Computed values

compound & space group & case & expt. & method & remark & result \\
\hline
Sc8CS4 & #166 & - & - & MACE-MPA-0 (machine-learned potential) & - & bulk modulus B 72 GPa \\
Fe5Co3Pd2 & P4/mmm & (110) surface, 7.7 Å film & - & PBEsol & doubtful & spin polarization ratio near the Fermi energy -56.07 % \\
Mg-Pt-Ga compound Mg2Pt9Ga & #123 & neutral Mg vacancy, 24-atom supercell & - & OFR2 & - & density of states within about 0.4 eV of the Fermi energy 0.776 states/eV per atom \\
NbTi2SiC4 & #6 & - & - & r²SCAN+SOC & - & computed energy gap 0.00 eV \\
ordered In0.25Ga0.75P0.25Sb0.75(010) surface & #1 & 8.5 Å thick & - & HSE06 & doubtful: it includes the strain energy of another functional's geometry & surface energy per unit area 0.44 J/m^2 \\
delafossite AgInO2 & - & - & band gap 2.1 eV (3-layer polytype, powder, diffuse reflectance) & HSE06 & - & computed largest eigenvalue gap in the neighborhood of the Fermi level 1.631 eV; computed ε(lowest unoccupied) − ε(highest occupied) 1.631 eV \\
yttrium tin silicide YSnSi & #43 & - & - & SG4 & - & computed energy gap 0.00 eV \\
Ca2FeReO6 & P21/c & (010) surface, 8.3 Å film & - & PBEsol & doubtful & average nearest-neighbor distance 1.932 angstrom; distance between the top and bottom atomic planes of the slab 8.155 angstrom; minimum interatomic distance 1.729 angstrom \\
GaSF & Pnnm & P substituting for S, 1 in 8 & - & r²SCAN+D3(BJ) & - & total magnetization of the cell 1 μ_B; largest atomic spin magnetic moment 0.501 μ_B \\
yttrium nickel aluminum germanide Y3NiAl3Ge2 & #189 & (10-10) slab, 6.0 Å thick & - & PBEsol & - & density of states within about 0.2 eV of the Fermi energy 0.406 states/eV per atom \\
In5GaP2Sb4 & Pmm2 & - & - & r2SCAN & - & lattice parameter a 4.420 angstrom; cell parameter along the b axis 4.437 angstrom; lattice parameter c 18.84 angstrom \\
titanium cobalt sulfide Ti6CoS2 & #189 & - & - & PBEsol & - & lowest optical phonon frequency at Γ (imaginary shown as negative) 151.8 cm-1 \\
wolframite InTaO4 & - & substitutional Pd impurity at the Ta site, substitution level 1/4 & - & r²SCAN+D3(BJ)-ATM & - & total magnetization of the cell 1 μ_B; largest atomic spin magnetic moment 0.287 μ_B \\
Ta-Pd compound TaPd & #129 & substitutional As impurity at the Ta site, substitution level 1/16 & - & optB86b-vdW & - & density of states within about 0.4 eV of the Fermi energy 0.545 states/eV per atom \\
Nb-Mo compound Nb2Mo3 & #166 & (11-20) slab, 9.0 Å thick & - & r2SCAN & - & average nearest-neighbor distance 2.672 angstrom; distance between the top and bottom atomic planes of the slab 6.735 angstrom; minimum interatomic distance 2.623 angstrom \\
hafnon (HfSiO4) & - & substitutional Re impurity at the Si site, doped with 25% rhenium & - & PBEsol & doubtful & largest atomic spin magnetic moment 1.285 μ_B \\
NaSrPb3B3N6 & #166 & - & - & WC & doubtful: it includes the strain energy of another functional's geometry & enthalpy of formation -0.37 eV/atom \\
ordered PbS0.25Se0.75 & #25 & - & - & HSE06 & - & computed largest eigenvalue gap in the neighborhood of the Fermi level 0.670 eV; computed ε(lowest unoccupied) − ε(highest occupied) 0.670 eV \\
CaMg3 & P63/mmc & (10-11) surface, 7.9 Å film & - & r2SCAN & - & surface energy per unit area 0.69 J/m^2 \\
ordered Cs1.5KLi0.5Bi & #166 & - & - & AM05 & doubtful: it includes the strain energy of another functional's geometry & enthalpy of formation -0.37 eV/atom \\
Mg-Sc-Pd-Ga compound MgScPd4Ga2 & #166 & (10-10) slab, 5.1 Å thick & - & HSE06 & - & density of states within about 0.2 eV of the Fermi energy 0.361 states/eV per atom \\
hexagonal Fe3Ge & - & - & ordered moment 2 μB (hexagonal kagome, Mn3Sn type, for Fe) & r2SCAN & - & density of states within about 0.4 eV of the Fermi energy 0.572 states/eV per atom; spin polarization ratio near the Fermi energy -26.90 %; largest atomic spin magnetic moment 2.625 μ_B \\
Fe3Al2Si & P63/mmc & neutral Fe vacancy, 36-atom cell & - & HISS & - & density of states within about 0.4 eV of the Fermi energy 0.245 states/eV per atom; spin polarization ratio near the Fermi energy -17.64 %; total magnetization of the cell 36.44 μ_B; largest atomic spin magnetic moment 2.600 μ_B \\
Co & - & (0001)-cut slab, roughly 15 Å in thickness, outermost Co sites occupied by Cu & - & r2SCAN & - & net magnetic moment μ 1.66 μ_B/atom \\
Cu3AsS4 & #215 & substitutional In impurity at the As site, substitution level 1/4 & - & OFR2 & doubtful: it includes the strain energy of another functional's geometry & substitutional energy -1.55 eV \\
Rb2CaCl2I2(100) surface & #139 & 8.0 Å thick & - & HSE06 & - & computed minimum vertical band gap 4.399 eV \\
Ni-Au-Sn compound NiAuSn6 & #12 & (100) slab, 9.4 Å thick & - & PBEsol & - & surface energy per unit area 0.63 J/m^2 \\
Zr4InC2S & P-6m2 & neutral S vacancy, 32-atom cell & - & PBEsol & - & density of states within about 0.4 eV of the Fermi energy 0.312 states/eV per atom \\
half-Heusler TiPtGe & F-43m & Ir substituting for Ti, 1 in 8 & - & PBEsol & - & total magnetization of the cell 0.987 μ_B; largest atomic spin magnetic moment 0.310 μ_B \\
ordered Cd0.8Zn0.2S0.8Se0.2 & #160 & - & - & PET-MAD-S 1.6 (machine-learned potential) & - & lowest optical phonon frequency at Γ (imaginary shown as negative) 27.50 cm-1 \\
Ti3Al3Si2C4 & P-3m1 & - & - & PBEsol & - & density of states within about 0.4 eV of the Fermi energy 0.277 states/eV per atom \\
ordered BeHg0.5Zn0.5Te1.25Se0.75 & #8 & - & - & PBEsol & - & enthalpy of formation -0.33 eV/atom \\